Computed values

Compound, Space group, Functional, Result, experiment
Hf-Au-Cu-Al compound Hf3Au2CuAl3, P-62m, DFT (PBEsol), stiffness matrix element C33 193.1 GPa; stiffness matrix element C44 102.6 GPa; Voigt-Reuss-Hill Poisson ratio ν_VRH 0.295; longitudinal sound speed in the polycrystalline material 4.595 km/s; polycrystalline shear wave velocity 2.475 km/s; elastic-constant Debye temperature TD 318.3 K, -
ZrNiCuSi2 (zirconium nickel copper silicide), I-4m2, DFT (PBEsol), stiffness matrix element C33 291.0 GPa; stiffness matrix element C44 105.3 GPa; Voigt-Reuss-Hill Poisson ratio ν_VRH 0.276; longitudinal sound speed in the polycrystalline material 6.737 km/s; polycrystalline shear wave velocity 3.750 km/s; elastic-constant Debye temperature TD 519.8 K, -
SrCaRh2Ge2 (strontium calcium rhodium germanide), P4mm, HSE06 hybrid DFT, stiffness matrix element C33 23.81 GPa; stiffness matrix element C44 33.94 GPa; Voigt-Reuss-Hill Poisson ratio ν_VRH 0.184, -
CsAuS2, P4/mbm, DFT-LDA, stiffness matrix element C33 119.9 GPa; stiffness matrix element C44 17.87 GPa; maximum phonon frequency at Γ (simulation cell) 331.0 cm^-1; Voigt-Reuss-Hill Poisson ratio ν_VRH 0.302; longitudinal sound speed in the polycrystalline material 2.965 km/s; polycrystalline shear wave velocity 1.578 km/s, -
Ti-Co-Sn compound TiCoSn, P63/mmc, DFT (PBEsol), stiffness matrix element C33 248.2 GPa; stiffness matrix element C44 54.57 GPa; Voigt-Reuss-Hill Poisson ratio ν_VRH 0.341; longitudinal sound speed in the polycrystalline material 5.317 km/s; polycrystalline shear wave velocity 2.614 km/s; elastic-constant Debye temperature TD 353.7 K, -
Pd4Te (palladium telluride), P-421c, r2SCAN meta-GGA, stiffness matrix element C33 150.7 GPa; stiffness matrix element C44 34.39 GPa; Voigt-Reuss-Hill Poisson ratio ν_VRH 0.406; longitudinal sound speed in the polycrystalline material 4.063 km/s; polycrystalline shear wave velocity 1.614 km/s; elastic-constant Debye temperature TD 211.1 K, -
Ir-Rh-Al compound Ir3RhAl4, I4/mmm, DFT (PBEsol), stiffness matrix element C33 343.1 GPa; stiffness matrix element C44 132.1 GPa; Voigt-Reuss-Hill Poisson ratio ν_VRH 0.300; longitudinal sound speed in the polycrystalline material 5.590 km/s; polycrystalline shear wave velocity 2.985 km/s; elastic-constant Debye temperature TD 419.0 K, -
CoNi2Ga3, P4/mmm, DFT (PBEsol), stiffness matrix element C33 201.3 GPa; stiffness matrix element C44 105.6 GPa; Voigt-Reuss-Hill Poisson ratio ν_VRH 0.361; longitudinal sound speed in the polycrystalline material 5.340 km/s; polycrystalline shear wave velocity 2.490 km/s; elastic-constant Debye temperature TD 367.4 K, -
Sr-Ag-Al compound SrAg2Al2, I4/mmm, DFT (PBEsol), stiffness matrix element C33 93.08 GPa; stiffness matrix element C44 31.68 GPa; Voigt-Reuss-Hill Poisson ratio ν_VRH 0.331; longitudinal sound speed in the polycrystalline material 4.228 km/s; polycrystalline shear wave velocity 2.126 km/s; elastic-constant Debye temperature TD 255.1 K, -
Ba4SnF10 (barium tin fluoride), I4/m, DFT (PBEsol), stiffness matrix element C33 99.41 GPa; stiffness matrix element C44 24.32 GPa; Voigt-Reuss-Hill Poisson ratio ν_VRH 0.334; longitudinal sound speed in the polycrystalline material 4.427 km/s; polycrystalline shear wave velocity 2.212 km/s; elastic-constant Debye temperature TD 277.9 K, -
Y2ZrAs3 (yttrium zirconium arsenide), I4/mmm, DFT (PBEsol), stiffness matrix element C33 244.7 GPa; stiffness matrix element C44 42.67 GPa; Voigt-Reuss-Hill Poisson ratio ν_VRH 0.238; longitudinal sound speed in the polycrystalline material 5.391 km/s; polycrystalline shear wave velocity 3.162 km/s; elastic-constant Debye temperature TD 371.5 K, -
Zr4PtSi (zirconium platinum silicide), P4/mcc, DFT (PBEsol), stiffness matrix element C33 232.1 GPa; stiffness matrix element C44 52.93 GPa; Voigt-Reuss-Hill Poisson ratio ν_VRH 0.342; longitudinal sound speed in the polycrystalline material 4.977 km/s; polycrystalline shear wave velocity 2.442 km/s; elastic-constant Debye temperature TD 304.0 K, -
Sr-Ga-Bi compound Sr5Ga2Bi, I4/mcm, HSE06 hybrid DFT, stiffness matrix element C33 29.79 GPa; stiffness matrix element C44 19.52 GPa; Voigt-Reuss-Hill Poisson ratio ν_VRH 0.262, -
TaNb4Mo5, P4/mmm, DFT (PBEsol), stiffness matrix element C33 411.5 GPa; stiffness matrix element C44 69.56 GPa; Voigt-Reuss-Hill Poisson ratio ν_VRH 0.331; longitudinal sound speed in the polycrystalline material 5.822 km/s; polycrystalline shear wave velocity 2.924 km/s; elastic-constant Debye temperature TD 385.1 K, -
Ti-Ta-Pt compound TiTa5Pt2, P-4m2, HSE06 hybrid DFT, stiffness matrix element C33 454.4 GPa; stiffness matrix element C44 94.73 GPa; Voigt-Reuss-Hill Poisson ratio ν_VRH 0.279; longitudinal sound speed in the polycrystalline material 4.906 km/s; polycrystalline shear wave velocity 2.715 km/s; elastic-constant Debye temperature TD 350.8 K, -
V2PtSi2 (vanadium platinum silicide), P4/mbm, DFT (PBEsol), stiffness matrix element C33 238.6 GPa; stiffness matrix element C44 139.0 GPa; Voigt-Reuss-Hill Poisson ratio ν_VRH 0.281; longitudinal sound speed in the polycrystalline material 6.283 km/s; polycrystalline shear wave velocity 3.465 km/s; elastic-constant Debye temperature TD 486.1 K, -
Mg-Sc-Al compound Mg4Sc5Al, P4/mmm, DFT (PBEsol), stiffness matrix element C33 67.51 GPa; stiffness matrix element C44 64.92 GPa; Voigt-Reuss-Hill Poisson ratio ν_VRH 0.263; longitudinal sound speed in the polycrystalline material 6.077 km/s; polycrystalline shear wave velocity 3.447 km/s; elastic-constant Debye temperature TD 408.7 K, -
Ru7Ge2Si5, P4/mmm, DFT (PBEsol), stiffness matrix element C33 488.8 GPa; stiffness matrix element C44 76.24 GPa; Voigt-Reuss-Hill Poisson ratio ν_VRH 0.319, -
Ta3Pd2, I4/mmm, DFT (PBEsol), stiffness matrix element C33 293.4 GPa; stiffness matrix element C44 107.6 GPa; Voigt-Reuss-Hill Poisson ratio ν_VRH 0.351, -
VMo2B2 (vanadium molybdenum boride), P4/mbm, DFT (PBEsol), stiffness matrix element C33 565.8 GPa; stiffness matrix element C44 221.2 GPa; Voigt-Reuss-Hill Poisson ratio ν_VRH 0.229; longitudinal sound speed in the polycrystalline material 8.415 km/s; polycrystalline shear wave velocity 4.989 km/s; elastic-constant Debye temperature TD 748.3 K, -
Hf3C2Si, P63/mmc, HSE12s, stiffness matrix element C33 359.8 GPa; stiffness matrix element C44 155.9 GPa; Voigt-Reuss-Hill Poisson ratio ν_VRH 0.206, -
RaCd2Sb2 (radium cadmium antimonide), P-3m1, DFT (PBEsol), stiffness matrix element C33 66.29 GPa; stiffness matrix element C44 7.00 GPa; Voigt-Reuss-Hill Poisson ratio ν_VRH 0.344; longitudinal sound speed in the polycrystalline material 2.902 km/s; polycrystalline shear wave velocity 1.416 km/s; elastic-constant Debye temperature TD 148.1 K, -
Sc3GeN, P4/mbm, DFT (PBEsol), stiffness matrix element C33 221.1 GPa; stiffness matrix element C44 73.85 GPa; Voigt-Reuss-Hill Poisson ratio ν_VRH 0.242; longitudinal sound speed in the polycrystalline material 7.016 km/s; polycrystalline shear wave velocity 4.092 km/s; elastic-constant Debye temperature TD 535.5 K, -
Ti-Cr-Ir compound Ti2CrIr, P4/mmm, DFT (PBEsol), stiffness matrix element C33 386.4 GPa; stiffness matrix element C44 93.18 GPa; Voigt-Reuss-Hill Poisson ratio ν_VRH 0.299, -
Sc3RhGa3Si2 (scandium rhodium gallium silicide), P-62m, DFT (PBEsol), stiffness matrix element C33 209.2 GPa; stiffness matrix element C44 99.10 GPa; Voigt-Reuss-Hill Poisson ratio ν_VRH 0.234; longitudinal sound speed in the polycrystalline material 6.269 km/s; polycrystalline shear wave velocity 3.697 km/s; elastic-constant Debye temperature TD 479.7 K, -
Hf5CN4, I4/mmm, DFT (PBEsol), stiffness matrix element C33 597.7 GPa; stiffness matrix element C44 143.1 GPa; Voigt-Reuss-Hill Poisson ratio ν_VRH 0.234; longitudinal sound speed in the polycrystalline material 6.119 km/s; polycrystalline shear wave velocity 3.604 km/s; elastic-constant Debye temperature TD 525.7 K, -
GeC, P42/mnm, GFN1-xTB (tight binding), stiffness matrix element C33 326.4 GPa; stiffness matrix element C44 89.45 GPa; Voigt-Reuss-Hill Poisson ratio ν_VRH 0.255; empirically estimated Vickers hardness 13.47 GPa; longitudinal sound speed in the polycrystalline material 7.112 km/s; polycrystalline shear wave velocity 4.081 km/s, -
Y-Ir-Al compound YIr3Al2, P6/mmm, HSE06 hybrid DFT, stiffness matrix element C33 347.5 GPa; stiffness matrix element C44 95.24 GPa; Voigt-Reuss-Hill Poisson ratio ν_VRH 0.266; longitudinal sound speed in the polycrystalline material 5.292 km/s; polycrystalline shear wave velocity 2.989 km/s; elastic-constant Debye temperature TD 387.0 K, -
CuAl2-type NiTa2, I4/mcm, DFT (PBEsol), stiffness matrix element C33 401.2 GPa; stiffness matrix element C44 94.55 GPa; Voigt-Reuss-Hill Poisson ratio ν_VRH 0.328; longitudinal sound speed in the polycrystalline material 4.815 km/s; polycrystalline shear wave velocity 2.433 km/s; elastic-constant Debye temperature TD 327.8 K, -
Hf6ZrTi2, P6/mmm, DFT (PBEsol), stiffness matrix element C33 234.5 GPa; stiffness matrix element C44 47.46 GPa; Voigt-Reuss-Hill Poisson ratio ν_VRH 0.281; longitudinal sound speed in the polycrystalline material 4.113 km/s; polycrystalline shear wave velocity 2.271 km/s; elastic-constant Debye temperature TD 275.1 K, -
copper(II) oxide, P42/mmc, HSE06 hybrid DFT, stiffness matrix element C33 374.2 GPa; stiffness matrix element C44 7.01 GPa; Voigt-Reuss-Hill Poisson ratio ν_VRH 0.442; longitudinal sound speed in the polycrystalline material 5.491 km/s; polycrystalline shear wave velocity 1.770 km/s; elastic-constant Debye temperature TD 270.7 K, "CuO (C2/c): Poisson's ratio = 0.31 (polycrystal, measured elastic data extrapolated to full density), Debye temperature = 390 K (calorimetric, low-temperature heat capacity)"
GaIn6As2Sb5, R3m, DFT (PBEsol), stiffness matrix element C33 87.43 GPa; stiffness matrix element C44 19.42 GPa; Voigt-Reuss-Hill Poisson ratio ν_VRH 0.299; empirically estimated Vickers hardness 3.207 GPa, -